First-principles data

compound	space group	case	functional	remark	volume [Å³/atom]	expt.
C8H4Cl2N2	C2/c	1 GPa	r2SCAN+D3(BJ)-ATM	-	11.2	C8H4Cl2N2 (C2/c) at ambient pressure: volume 12.25 Å³/atom (120 K, diffraction)
HfZrPt2AlBi	I-4	-1% uniaxial strain along [001]	PET-OMAD-S+D3(BJ) (machine-learned potential)	-	20.2	-
Ga5P3Se3	Pmm2	-	PET-MAD-S 1.6 (machine-learned potential)	-	22.4	-
Ga5NP4	Imm2	-	PET-OMat-S (machine-learned potential)	-	18.8	-
Cl	Cmce	+1.5% uniaxial strain along [100]	r2SCAN+D3(BJ)	-	26.2	unstrained Cl (Cmce): volume 29.05 Å³/atom (diffraction)
C6H12N2O8	P-1	at 2 GPa	PET-OMat-S+D3(BJ) (machine-learned potential)	-	7.9	C6H12N2O8 (P-1) at ambient pressure: volume 8.99 Å³/atom (120 K, diffraction)
UMo4Al8	I4/mmm	-	r2SCAN meta-GGA	doubtful: the cell isn't fully relaxed	16.9	-
ScTa2Ga4	I4/mmm	(001) in-plane biaxial strain of +1.5%	GGA-PBEsol	-	17.2	-